Computed values

gadolinium yttrium vanadium oxide (Gd₃YV₄O₁₆) [C222] | PBE+U | length of lattice vector a: 6.405 Å | b: 10.30 Å | cell parameter along the c axis: 10.30 Å
scandium indium nitride (ScInN₂) [C2/m], +4.5% equibiaxial strain in (001) | r²SCAN | length of lattice vector a: 17.58 Å | b: 3.392 Å | cell parameter along the c axis: 5.518 Å | ρ: 6.105 g cm⁻³ | nearest-neighbor distance averaged over all atoms: 2.226 Å | smallest first-neighbour distance of indium: 2.220 Å
ferroelectric lithium niobate, +1.5% equibiaxial strain in (11-20) | PBEsol | length of lattice vector a: 5.179 Å | cell parameter along the c axis: 14.02 Å | ρ: 4.580 g cm⁻³ | nearest-neighbor distance averaged over all atoms: 1.915 Å | smallest first-neighbour distance of niobium: 1.872 Å | first-shell Nb bond distance (max.): 2.163 Å; vs observed: unstrained LiNbO3 (hexagonal, R3c): a = 5.147, c = 13.862 Å; unstrained LiNbO3 (ilmenite, R3c): density = 4.628 g/cm³ (single crystal)
Ge₃Si₇ [Cm] | PBE | length of lattice vector a: 13.03 Å | b: 3.929 Å | cell parameter along the c axis: 9.623 Å | ρ: 3.212 g cm⁻³ | nearest-neighbor distance averaged over all atoms: 2.387 Å | cell angle beta (conventional cell): 119.5 deg
nickel tin antimonide (Ni₃Sn₃Sb) [Cm] | PBE | length of lattice vector a: 12.29 Å | b: 4.092 Å | cell parameter along the c axis: 5.323 Å | ρ: 8.406 g cm⁻³ | nearest-neighbor distance averaged over all atoms: 2.611 Å | cell angle beta (conventional cell): 105.1 deg
In₂B₃N₅ [Fmm2], pressurized to 1 GPa | rev-vdW-DF2 | length of lattice vector a: 6.172 Å | b: 14.24 Å | cell parameter along the c axis: 5.131 Å | ρ: 4.890 g cm⁻³ | nearest-neighbor distance averaged over all atoms: 1.573 Å | smallest first-neighbour distance of indium: 1.978 Å
Ni-W-Nb-Mo compound NiWNb₂Mo₄ [P4/mmm], +1.5% equibiaxial strain in (001) | PBE | length of lattice vector a: 4.552 Å | cell parameter along the c axis: 6.215 Å | ρ: 10.47 g cm⁻³ | nearest-neighbor distance averaged over all atoms: 2.754 Å | smallest first-neighbour distance of tungsten: 2.752 Å | first-shell W bond distance (max.): 2.752 Å
Ge₄Si₅C₃ [P3m1], pressurized to 6 GPa | r2SCAN+D3(BJ) | length of lattice vector a: 3.563 Å | cell parameter along the c axis: 17.37 Å | ρ: 4.061 g cm⁻³ | nearest-neighbor distance averaged over all atoms: 2.061 Å | smallest first-neighbour distance of germanium: 1.969 Å | first-shell Ge bond distance (max.): 2.358 Å
platinum nickel silicide (PtNi₃Si₄) [Pmc2₁], under uniaxial strain of +1% in the [100] direction | PBE | length of lattice vector a: 3.423 Å | b: 11.46 Å | cell parameter along the c axis: 5.312 Å | ρ: 7.708 g cm⁻³ | nearest-neighbor distance averaged over all atoms: 2.318 Å | smallest first-neighbour distance of nickel: 2.287 Å
copper tin oxide (CuSnO₂) [P4mm], pressurized to 2 GPa | r2SCAN+D3(BJ) | length of lattice vector a: 3.804 Å | cell parameter along the c axis: 3.989 Å | ρ: 6.163 g cm⁻³ | nearest-neighbor distance averaged over all atoms: 2.007 Å | ⟨d⟩ from the Cu site to its 4 NNs: 1.935 Å
lead hafnium tin oxide (Pb₂HfSnO₆) [P4/mmm] | PBEsol | length of lattice vector a: 4.105 Å | cell parameter along the c axis: 8.136 Å | ρ: 9.780 g cm⁻³ | nearest-neighbor distance averaged over all atoms: 2.207 Å
Au-Cu-Sn compound Au₂CuSn₃ [C2/m], -1.2% equibiaxial strain in (100) | r²SCAN | length of lattice vector a: 13.23 Å | b: 4.256 Å | cell parameter along the c axis: 9.053 Å | ρ: 10.60 g cm⁻³ | nearest-neighbor distance averaged over all atoms: 2.691 Å | smallest first-neighbour distance of gold: 2.618 Å
Mo₂SSe₂Te [P3m1] | PBE+D3(BJ) | length of lattice vector a: 3.293 Å | cell parameter along the c axis: 12.80 Å | ρ: 7.035 g cm⁻³ | nearest-neighbor distance averaged over all atoms: 2.520 Å
lead tetrafluoride [I4/mmm], pressurized to 2 GPa | r2SCAN+D3(BJ) | length of lattice vector a: 4.262 Å | cell parameter along the c axis: 7.495 Å | ρ: 6.907 g cm⁻³ | nearest-neighbor distance averaged over all atoms: 2.040 Å; vs observed: PbF4 (I4/mmm) at ambient pressure: density = 6.7 g/cm³ (293 K); PbF4 (SnF4 type, I4/mmm) at ambient pressure: a = 4.247, c = 8.03 Å
hafnium tin sulfide (HfSn₃S₈) [R-3m], +1% equibiaxial strain in (0001) | PBEsol | length of lattice vector a: 7.394 Å | cell parameter along the c axis: 17.72 Å | ρ: 4.697 g cm⁻³ | nearest-neighbor distance averaged over all atoms: 2.564 Å | smallest first-neighbour distance of tin: 2.575 Å | first-shell Sn bond distance (max.): 2.582 Å
GaCuSSe [Pmm2], +2% equibiaxial strain in (001) | PBE | length of lattice vector a: 3.935 Å | b: 3.992 Å | cell parameter along the c axis: 5.449 Å | ρ: 4.740 g cm⁻³ | nearest-neighbor distance averaged over all atoms: 2.366 Å | smallest first-neighbour distance of sulfur: 2.311 Å
CoNa₅SO₂ [P4/mmm], -1.5% equibiaxial strain in (001) | PBE | length of lattice vector a: 4.560 Å | cell parameter along the c axis: 8.085 Å | ρ: 2.350 g cm⁻³ | nearest-neighbor distance averaged over all atoms: 2.197 Å | smallest first-neighbour distance of sodium: 2.291 Å | first-shell Na bond distance (max.): 2.296 Å; vs observed: unstrained CoNa5SO2 (P4/mmm): a = 4.598, c = 8.056 Å (diffraction)
Mo₄WAs₃P₂ [Cm] | PBE | length of lattice vector a: 14.38 Å | b: 3.305 Å | cell parameter along the c axis: 6.629 Å | ρ: 9.059 g cm⁻³ | nearest-neighbor distance averaged over all atoms: 2.486 Å | cell angle beta (conventional cell): 96.09 deg
Zn₃SeTe₂ [I-4m2], under uniaxial strain of +2.4% in the [001] direction | PBEsol | length of lattice vector a: 4.164 Å | cell parameter along the c axis: 18.11 Å | ρ: 5.609 g cm⁻³ | nearest-neighbor distance averaged over all atoms: 2.552 Å | smallest first-neighbour distance of zinc: 2.490 Å | first-shell Zn bond distance (max.): 2.615 Å
Pt2Mo-type VNi2 [Immm], -0.75% biaxial strain in the (010) plane | PBEsol | length of lattice vector a: 2.478 Å | b: 3.553 Å | cell parameter along the c axis: 7.449 Å | ρ: 8.523 g cm⁻³ | nearest-neighbor distance averaged over all atoms: 2.471 Å | smallest first-neighbour distance of nickel: 2.471 Å; vs observed: VNi2 (Immm): a = 2.559, b = 3.549, c = 7.641 Å (diffraction, on the paper's own axes)
barium cadmium chromium arsenide (Ba₄Cd₃Cr₂As₆) [Cmcm] | PBE | length of lattice vector a: 4.687 Å | b: 20.50 Å | cell parameter along the c axis: 17.29 Å
cobalt nickel germanide (CoNiGe₂) [Pmc2₁], -1% equibiaxial strain in (100) | PBE | length of lattice vector a: 3.476 Å | b: 5.884 Å | cell parameter along the c axis: 5.246 Å | ρ: 8.137 g cm⁻³ | nearest-neighbor distance averaged over all atoms: 2.339 Å | smallest first-neighbour distance of nickel: 2.344 Å
zirconium tantalum carbide (ZrTa₂C₃) [P-3m1] | PBEsol | length of lattice vector a: 3.188 Å | cell parameter along the c axis: 7.824 Å | ρ: 11.80 g cm⁻³ | nearest-neighbor distance averaged over all atoms: 2.240 Å
cadmium tin oxide (CdSnO₂) [Imma] | PBE+D3(BJ) | length of lattice vector a: 5.556 Å | b: 5.852 Å | cell parameter along the c axis: 8.389 Å | ρ: 6.408 g cm⁻³ | nearest-neighbor distance averaged over all atoms: 2.216 Å
hafnium zirconium titanium oxide (HfZrTi₂O₈) [Pm] | PBE | length of lattice vector a: 6.238 Å | b: 3.896 Å | cell parameter along the c axis: 9.381 Å | ρ: 3.595 g cm⁻³ | nearest-neighbor distance averaged over all atoms: 1.897 Å | cell angle beta (conventional cell): 91.38 deg
Pt-Hg-In compound Pt₃Hg₃In₂ [Pm] | PBE | length of lattice vector a: 5.542 Å | b: 4.139 Å | cell parameter along the c axis: 7.487 Å | ρ: 13.71 g cm⁻³ | nearest-neighbor distance averaged over all atoms: 2.790 Å | cell angle beta (conventional cell): 92.99 deg
Ni₃Cs₂P₂I₂ [Fmm2], +1% equibiaxial strain in (100) | PBEsol | length of lattice vector a: 6.258 Å | b: 15.09 Å | cell parameter along the c axis: 10.98 Å | ρ: 4.853 g cm⁻³ | nearest-neighbor distance averaged over all atoms: 2.596 Å | smallest first-neighbour distance of cesium: 3.634 Å
Ni₂Pd₂GeSi₃ [Pm], -0.75% equibiaxial strain in (010) | r²SCAN | length of lattice vector a: 5.404 Å | b: 3.445 Å | cell parameter along the c axis: 5.882 Å | ρ: 7.386 g cm⁻³ | nearest-neighbor distance averaged over all atoms: 2.358 Å | smallest first-neighbour distance of germanium: 2.398 Å
Y2NF2Br [P-6m2] | LDA | length of lattice vector a: 3.887 Å | cell parameter along the c axis: 15.43 Å | ρ: 5.096 g cm⁻³ | nearest-neighbor distance averaged over all atoms: 2.351 Å | smallest first-neighbour distance of yttrium: 2.244 Å | first-shell Y bond distance (max.): 2.302 Å
SiGe [R3] | PBE | length of lattice vector a: 9.723 Å | cell parameter along the c axis: 5.795 Å | ρ: 4.230 g cm⁻³ | nearest-neighbor distance averaged over all atoms: 2.434 Å | smallest separation between any silicon atom and another atom: 2.426 Å
ZnCdSeTe [P3m1], under uniaxial strain of +1.6% in the [11-20] direction | PBEsol | length of lattice vector a: 4.287 Å | cell parameter along the c axis: 7.017 Å | ρ: 5.651 g cm⁻³ | nearest-neighbor distance averaged over all atoms: 2.541 Å | smallest first-neighbour distance of cadmium: 2.641 Å | first-shell Cd bond distance (max.): 2.806 Å
KLaRuO4 [I4mm] | PBEsol | length of lattice vector a: 3.853 Å | cell parameter along the c axis: 12.49 Å | ρ: 6.143 g cm⁻³ | nearest-neighbor distance averaged over all atoms: 2.085 Å | smallest first-neighbour distance of potassium: 2.461 Å | first-shell K bond distance (max.): 2.743 Å